1. GaPO₄ (gallium phosphate) (I4̄): DFT-r2SCAN density 3.050 g/cm³, mean distance to the nearest neighbour 1.580 Å, lattice constant a 4.913 Å, lattice constant c 7.430 Å, mean distance from the Ga site to its 4 nearest neighbours 1.826 Å [expt.: GaPO4 (trigonal, P3121): density = 3.567 g/cm³]
2. Pb₂FeNbO₆ (Pmm2), collinear AFM, moments changing sign from one (100) plane to the next: DFT-PBEsol density 8.296 g/cm³, mean distance to the nearest neighbour 1.995 Å [expt.: PbNb0.5Fe0.5O3 (alloy, rhombohedral perovskite, R3m): density = 8.47 g/cm³ (ceramic, 298 K, X-ray density, X-ray diffraction)]
3. InGa₂AlSe₆ (R3): DFT-PBE density 5.425 g/cm³, mean distance to the nearest neighbour 2.572 Å, lattice constant a 6.661 Å, lattice constant c 18.04 Å, mean distance from the Se site to its 4 nearest neighbours 2.675 Å
4. LuGaAlN₃ (Imm2): DFT-PBE density 8.106 g/cm³, mean distance to the nearest neighbour 2.096 Å, lattice constant a 3.075 Å, lattice constant b 4.541 Å, lattice constant c 9.203 Å, mean distance from the Lu site to its 6 nearest neighbours 2.279 Å
5. TiFe₃ (P4/mmm): DFT-PBE (remark: doubtful) density 7.293 g/cm³, mean distance to the nearest neighbour 2.518 Å, lattice constant a 4.029 Å, lattice constant c 3.021 Å, mean distance from the Ti site to its 8 nearest neighbours 2.518 Å
6. L10 CoPt (P4/mmm), spins alternating (100) planes: DFT-PBEsol density 16.34 g/cm³, mean distance to the nearest neighbour 2.615 Å [expt.: CoPt (phase not stated): density = 15.74 g/cm³ (annealed, partially ordered)]
7. rock-salt calcium selenide: DFT-r2SCAN density 3.783 g/cm³, mean distance to the nearest neighbour 2.967 Å, lattice constant a 5.935 Å, mean distance from the Ca site to its 6 nearest neighbours 2.967 Å [expt.: density = 3.8 g/cm³ (cubic, 298 K), a = 5.916 Å (X-ray diffraction)]
8. CuAl5 (P-3m1): DFT-PBEsol density 3.592 g/cm³, mean distance to the nearest neighbour 2.696 Å, lattice constant a 2.809 Å, lattice constant c 26.86 Å, mean distance from the Cu site to its 12 nearest neighbours 2.696 Å
9. HfSn₃Se₈ (P1): DFT-PBEsol density 6.613 g/cm³, mean distance to the nearest neighbour 2.682 Å, lattice constant a 6.643 Å, lattice constant b 6.688 Å, lattice constant c 6.791 Å, mean distance from the Sn site to its 7 nearest neighbours 2.895 Å
10. L12 TiZn₃ (Pm3̄m): DFT-PBEsol density 7.048 g/cm³, mean distance to the nearest neighbour 2.729 Å, lattice constant a 3.860 Å, mean distance from the Ti site to its 12 nearest neighbours 2.729 Å [expt.: a = 3.94 Å (cubic)]
11. Sn₃Pb₅Si₄ (P3m1): DFT-PBEsol density 7.183 g/cm³, mean distance to the nearest neighbour 2.745 Å, lattice constant a 3.786 Å, lattice constant c 28.02 Å, mean distance from the Pb site to its 4 nearest neighbours 3.167 Å
12. MgZn₃S₄ (P3m1): DFT-PBEsol density 3.617 g/cm³, mean distance to the nearest neighbour 2.332 Å, lattice constant a 3.831 Å, lattice constant c 12.59 Å, mean distance from the Mg site to its 4 nearest neighbours 2.408 Å
13. beta-titanium: DFT-PBEsol density 4.815 g/cm³, lattice constant a 3.208 Å [expt.: density = 4.31 g/cm³ (β, cubic), a = 3.33 Å (β, bcc, phase stable above 900 C)]
14. LaTiO₃ (lanthanum titanium trioxide) (P3m1): DFT-PBE density 5.775 g/cm³, mean distance to the nearest neighbour 2.170 Å, lattice constant a 3.658 Å, lattice constant c 5.826 Å, mean distance from the Ti site to its 4 nearest neighbours 2.079 Å
15. Zn₄Bi₂S (P4/mmm): DFT-PBE density 6.587 g/cm³, mean distance to the nearest neighbour 2.795 Å, lattice constant a 5.671 Å, lattice constant c 5.577 Å, mean distance from the Bi site to its 6 nearest neighbours 2.820 Å
16. B20 nickel monosilicide: DFT-PBEsol density 6.457 g/cm³, mean distance to the nearest neighbour 2.342 Å, lattice constant a 4.469 Å, mean distance from the Ni site to its 13 nearest neighbours 2.560 Å [expt.: NiSi (Pnma): density = 5.92 g/cm³]